First-principles data

formula; symmetry; experiment; functional; calculated band-gap energy [eV]
MgSi2O5; P-1; -; HSE; 6.92
In8Se; I4/mmm; -; r²SCAN; 0.00
AgZn2AlTe4; I-42m; -; HSE; 2.07
Ba2AgScO4; P4/mmm; -; DD-r²SCANH with spin-orbit coupling; 3.83
Gd2C; R-3m; -; r²SCAN+rVV10; 0.00
MnIn15Se16S8; P1; -; HSE; 0.78
Mg3Ga2S6; R3; -; G0W0 with spin-orbit coupling; 3.97
PtTe; R-3m; band gap = 0 eV (a metal, no gap); r²SCAN+D4; 0.00